First-principles data

PET-OMat-S (machine-learned potential) predicts that NbNi2Cu (P4/mmm) (on the lattice of NbIr2Cu) (remark: without LO-TO splitting) has a top optical phonon of 153 cm⁻¹.
r2SCAN+rVV10 predicts that Ga4AlSb5 (I-4m2) (remark: doubtful: it includes the strain energy of another functional's geometry) has an energy of formation of -0.20 eV per atom.
r2SCAN meta-GGA gives MgGe2S2Se (Immm) an energy of formation of -0.60 eV per atom.
TM predicts that AlGaNAs (P3m1) (9 GPa) has a volume of 15.2 Å³ per atom.
DFT-LDA gives RbC2O2 (C2/m) (remark: doubtful: it relaxed to a cell whose proportions differ from the given one's by over 8%) a volume of 15.0 Å³ per atom.
PET-MAD-S 1.6 (machine-learned potential) predicts that Cd3Zn2Te5 (I-4m2) has a bulk modulus of 41 GPa.
DFT (PBEsol) gives MnFeAl2 (P4/mmm) a density of states within about 0.2 eV of the Fermi level of 0.816 states/eV per atom, a mean Fermi velocity of 2.613 10⁵ m/s, a spin polarisation near the Fermi level of -57.39 %, a shear modulus (Hill average) of 105.3 GPa, a Young's modulus (Hill average) of 261.3 GPa and an elastic constant C11 of 274.8 GPa.
DFT-LDA gives YLaLiC3O9F (P3m1) a mean electron mass of 1.22 electron masses.
DFT (PBEsol) gives NaPtPS2O2 (Ima2) a static permittivity of 6.7.
DFT (PBEsol) gives Al3GaInN5 (Imm2) a volume of 9.5 Å³ per atom.
DFT (PBEsol) predicts that V3C2N (Immm) ((001) in-plane biaxial strain of +1.5%) has a lowest optical phonon at the zone centre (negative if imaginary) of 80.32 cm⁻¹.
MACE-MPA-0 (machine-learned potential) gives Sn3P4 (P-43m) a longitudinal speed of sound in a polycrystal of 4.080 km/s, a transverse speed of sound in a polycrystal of 2.336 km/s and an elastic Debye temperature of 261.6 K.
TM predicts that VZrHf2N4 (Pmmm) (remark: doubtful: it includes the strain energy of another functional's geometry) has an energy of formation of -1.64 eV per atom.
r2SCAN+D4 gives BiTeI (bismuth tellurium iodide) (P3m1) a volume of 39.0 Å³ per atom.
optB88-vdW gives Sn3S2Se4 (P3m1) an energy of formation of -0.34 eV per atom.
In the lab, unstrained SrTiO3 (perovskite, I4/mcm) shows a band gap of 3.26 eV (single crystal, 3 K, optical absorption). HSE06 hybrid DFT predicts that antiferrodistortive strontium titanium trioxide ([110]–[001] shear strain: +2.4%) has a theoretical band gap of 3.35 eV.
r2SCAN meta-GGA gives rhombohedral sodium azide a volume of 14.3 Å³ per atom.
DFT-LDA gives GeBi4Te7 (P-3m1) ((0001) in-plane biaxial strain of -3%) a volume of 30.9 Å³ per atom.
SevenNet-0 (machine-learned potential) gives Bi2S2Te (I4/mmm) (remark: doubtful: the cell is unstable against strain in DFT) an elastic constant C11 of 63.03 GPa, an elastic constant C12 of 56.63 GPa, an elastic constant C13 of 35.89 GPa, an elastic constant C33 of 85.87 GPa and an elastic constant C44 of -3.86 GPa.
DFT-LDA predicts that ordered Ga0.75Al0.25P (Pm) (remark: doubtful: it includes the strain energy of another functional's geometry) has an energy of formation of -0.44 eV per atom.
WC predicts that Al3Ga5N6As2 (P3m1) has a density of states within about 0.4 eV of the Fermi level of 0.141 states/eV per atom.
r2SCAN+D3(BJ)-ATM gives AlIn3SbAs3 (R3m) an energy of formation of -0.35 eV per atom.
DFT (PBEsol) gives Sr2GeO4 (strontium orthogermanate) (P2_1/m) (4 GPa) (remark: without LO-TO splitting) a top optical phonon of 746 cm⁻¹.
PBEsol+DMFT predicts that Zr2CrAu (Fm-3m) has a largest lasting moment of a d shell in the paramagnet of 1.077 μB, a largest instantaneous moment of a d shell of 2.267 μB and a mass enhancement of the quasiparticles of 1.517.